Calculated properties

Within r2SCAN+U, BaY2ZnO5 (Pnma) (no spin) is found to have a shear modulus of 67.9 GPa and a Young's modulus of 175 GPa.
MgGeTeO6 (P-31c) was studied in DD-r2SCANH with spin-orbit coupling, where its calculated band gap equals 6.30 eV.
In the lab, Rb3CuO2 (P21/c) shows a volume of 23.79 Å³/atom (diffraction). Within HSE06, Rb3CuO2 (P21/c) is found to have a volume of 24.0 Å³/atom.
ScIn3S6 (R3) was studied in G0W0 from r2SCAN, where its electrons' onset of fast impact ionisation by G0W0 equals 5.04 eV, its calculated band gap by G0W0, as the ionisation rates use it equals 2.46 eV, its holes' onset of fast impact ionisation by G0W0 equals 3.6 eV and its lifetime of electrons 15 eV above the conduction bottom by G0W0 equals 0.54 fs.